Simulation summary

NbGe3 [No. 223], V(Nb)× center, in the niobium-rich limit, using a cell of 32 atoms by SevenNet-l3i5 (machine-learned potential) => energy of formation 1.97 eV
In4GaP5 [No. 8], Ga(i)× center, pure-element reservoirs, 30-atom supercell by GGA-PBEsol (remark: doubtful) => energy of formation 2.31 eV
Bi2InSbTe6, ultrathin sheet by HSE (remark: doubtful) => electron affinity (EA) 4.81 eV
RuPd4AlI2 [No. 139] by GGA-PBE => electronic density of states near the Fermi level (within about 0.4 eV) 0.758 states/eV per atom
Cs2SnBr2I4 [No. 44] by PET-OMat-S (machine-learned potential) => enthalpy of formation -1.17 eV atom⁻¹
Fe7Co [Im-3m] by GGA-PBE => electronic density of states near the Fermi level (within about 0.4 eV) 0.744 states/eV per atom, spin polarization around the Fermi energy 8.03 %, largest on-site spin moment 2.524 Bohr magnetons
wurtzite copper(I) chloride(10-10) slab, t_film = 13.2 Å by GGA-PBEsol (remark: doubtful: the cells may differ in a second way, such as a distortion that only some of them made, so their differences needn't come from the stated change) => electron affinity (EA) 3.97 eV
In6P3As2Sb [No. 156], Te(As) center (site 2 of 2), site fraction 1/6 by GGA-PBEsol => unit-cell parameter a 4.319 angstrom, lattice constant c 20.92 angstrom, avg. dopant–NN distance (4 neighbors) 2.870 angstrom, atomic volume change ΔΩ/Ω_0 2.016 %
WSn2 [No. 180] by r²SCAN => atomic volume 19.4 Å³ per atom
AlInO3 [R3c] by HSE06@PBE => theoretical min. direct gap 4.036 eV
Ta3Ga2 [No. 127] by GGA-PBEsol => enthalpy of formation -0.30 eV atom⁻¹
ZnMn2Se4 [No. 141], Cu(Zn) center, site fraction 1/4 by GGA-PBE => energy of substitution 0.51 eV
Cd2Hg2Se3Te [No. 6] by HSE03 (remark: doubtful: the step to a band edge, which was taken from another method's bands, may not hold here) => theoretical largest gap near E_F 0.230 eV, theoretical HOMO-LUMO energy gap ΔE_HL 0.230 eV
CoPtAgAl [F-43m], (110) surface, 6.4 Å film by r²SCAN (remark: doubtful: it includes the strain energy of another functional's geometry) => surface energy σ 1.33 J/m²
cubic CsPbCl3 [Pm-3m] by r²SCAN => enthalpy of formation -1.75 eV atom⁻¹
Al3NPAs(11-20) slab [No. 156], t_film = 7.3 Å by HSEsol => theoretical min. direct gap 2.053 eV
W2MoS5Se [Cm], sheet, 1 layer by SevenNet-0+D3(BJ) (machine-learned potential) => cleaving energy 0.53 J/m²
TiPbS2Se2 [No. 156], vanadium-on-Pb substitution, site fraction 1/4 by rev-vdW-DF2 => electronic density of states near the Fermi level (within about 0.4 eV) 0.476 states/eV per atom
PdPtTe2 [P-3m1], (11-20) surface, 8.4 Å film by PET-OMAD-S (machine-learned potential) => surface energy σ 0.58 J/m²
Mg3SSe2 [P3m1] by PBE0@PBE => theoretical min. direct gap 4.341 eV
CuPt [P4/mmm] by LDA (remark: doubtful: the cell and its end members may not have kept one structure) => ΔH_mix from the Fm-3m end members Pt and Cu -110.1 meV/atom
Ga2AlAs3(100) slab [No. 44], t_film = 6.0 Å by r2SCAN+D3(BJ)-ATM => electron affinity (EA) 4.82 eV
HfTa2C3 [I4/mmm] by LDA (remark: doubtful: it includes the strain energy of another functional's geometry) => enthalpy of formation -0.85 eV atom⁻¹
MoVS4 [No. 187], P(S) center (next to 3 Mo), site fraction 1/16 by PBE+D3(BJ) => unit-cell parameter a 3.154 angstrom, lattice constant c 11.61 angstrom, avg. dopant–NN distance (3 neighbors) 2.417 angstrom, atomic volume change ΔΩ/Ω_0 -1.149 %
hafnium germanate (HfGeO4) [No. 65], (100) slab, t_film = 6.5 Å by PBE0@PBE => electron affinity (EA) 5.40 eV
alpha-PbO2-type SnO2 [Pbcn], (100) surface, 9.5 Å film by r²SCAN => surface energy σ 1.94 J/m²
LaY2ScO6 [No. 146], Ca(Y) center (site 2 of 2), site fraction 1/6 by GGA-PBE => net magnetic moment of the simulation cell (spin only) 1 Bohr magnetons, largest on-site spin moment 0.170 Bohr magnetons
Li2ClBr [No. 123] by HSE06@PBE => theoretical largest gap near E_F 6.639 eV, theoretical HOMO-LUMO energy gap ΔE_HL 6.639 eV
TiIrO4 [No. 65], In(Ir) center, site fraction 1/4 by GGA-PBE => electronic density of states near the Fermi level (within about 0.4 eV) 0.381 states/eV per atom
selenium (Se) [No. 152] by LDA => theoretical E_gap 0.22 eV; vs measured: band gap = 1.8 eV (hexagonal selenium, quoted experimental value)
AgBiO2 [No. 12] by GGA-PBEsol => shortest interatomic distance 2.020 angstrom
Al3As2Sb(11-20) slab [No. 156], t_film = 4.1 Å by vdW-DF2 => VBM depth below vacuum 5.48 eV